First-principles data

## In2SeS (Cm), sheet, 3 layers
PBE+D3(BJ) results
cleavage energy: 0.54 J/m²

## manganese thiophosphate (MnPS₃) (C2/m)
rev-vdW-DF2 results
lattice constant a: 5.993 Å
lattice constant b: 10.39 Å
lattice constant c: 6.696 Å
lab value: a = 6.08 Å (on the paper's own axes)

## W₃TaMo₂B₂P₂ (Pm)
PBEsol results
volume: 12.8 Å³ per atom

## Ga₆Te₃Se₂S, nanosheet
PBE+D4 results
remark: doubtful: it includes the strain energy of another functional's geometry
energy of mixing from Ga2TeSe and Ga2TeS as such sheets: -0.135 meV/atom

## cadmium(II) oxide (CdO) (Fm3̄m), (001) face, 11.8 Å film
PBEsol results
density of states within about 0.2 eV of the Fermi level: 0.057 states/eV per atom

## W2MoS5Te (Cm), neutral S vacancy (site 1 of 5), 27-atom cell
PBE0@PBE results
theoretical widest gap near the Fermi level: 1.462 eV
theoretical gap between filled and empty levels: 1.462 eV

## W3MoS8 (P-6m2), neutral W vacancy (site 1 of 2), 36-atom cell, from the pure elements
rVV10 results
formation energy: 5.16 eV

## CoNiCdGe (P4mm)
LDA results
remark: doubtful: it includes the strain energy of another functional's geometry
formation energy: -0.05 eV per atom

## LaRu₂Si₂ (I4/mmm), point defect Si(Ru)⁰, 25-atom cell
PBE results
density of states within about 0.4 eV of the Fermi level: 0.580 states/eV per atom

## PtInSn (Pmmn), (010) face, 9.1 Å film
MACE-MPA-0 (machine-learned potential) results
surface energy: 0.70 J/m²

## NiAg (P-6m2), (11-20) surface, 5.4 Å film
PBEsol results
remark: doubtful
density of states within about 0.2 eV of the Fermi level: 1.252 states/eV per atom
largest spin moment on one atom: 0.505 μB

## TaNb₃N₄ (C2), point defect Nb(Ta)⁰, 32-atom cell, from the pure elements
MACE-MPA-0 (machine-learned potential) results
formation energy: 0.01 eV

## zirconium(IV) telluride (ZrTe₂) (C2/m)
PBEsol results
density of states within about 0.4 eV of the Fermi level: 0.348 states/eV per atom
Drude plasma energy (mean over directions): 3.175 eV
resistivity times mean free path, ρλ (mean over directions): 28.19 10⁻¹⁶ Ω m²

## Zr₂CN (R3̄m), point defect B(C), 1 in 8
PBEsol results
substitution energy: 1.04 eV

## anatase-type zirconium oxide, (001) face, 10.8 Å film
HSE06@PBE results
electron affinity: 2.06 eV
lab value: ZrO2 (phase not stated): electron affinity 2.07 eV

## Al₄PAs₃ (R3m), point defect Si(Al) (site 1 of 4), under +3% of biaxial strain in the (0001) plane ({111} on the underlying cubic axes), 1 in 16
PBEsol results
lattice constant a: 4.097 Å
lattice constant c: 38.05 Å
mean distance from the doped site to its 4 nearest neighbours: 2.396 Å
change in volume per atom: -0.883 %

## thiospinel magnesium thiochromite, point defect Pd(Cr), 12.5% Pd
PBEsol results
net spin moment of the cell: 20.04 μB
largest spin moment on one atom: 2.887 μB

## GaAlN₂ (P3m1), (112̄0) face, 7.9 Å film
PBE results
surface energy: 1.91 J/m²

## Al₃AsPSb (C222₁)
PET-OMat-S (machine-learned potential) results
volume: 24.6 Å³ per atom

## BiSbTe₃ (P2/m)
MACE-MPA-0+D3(BJ) (machine-learned potential) results
bulk modulus: 38 GPa

## PdNiSi₄ (R3̄m), point defect V(Ni)⁰, 24-atom cell
PBEsol results
mean outward shift of the defect site's first shell of neighbours: -0.056 Å
largest shift of a host atom: 0.341 Å

## AgP₂BiSe₆ (P2₁)
PBE results
volume: 29.4 Å³ per atom
lab value: AgP2BiSe6 (R-3): volume 25.30 Å³/atom (293 K, diffraction)

## SnGeSeTe (R3m), (112̄0) face, 14.9 Å film
PBE results
remark: doubtful: the k-points may have missed a band edge, or a crossing of bands
ionization potential: 4.71 eV

## Fe7CoNi6 (P4/mmm)
EAM (force field) results
bulk modulus: 139 GPa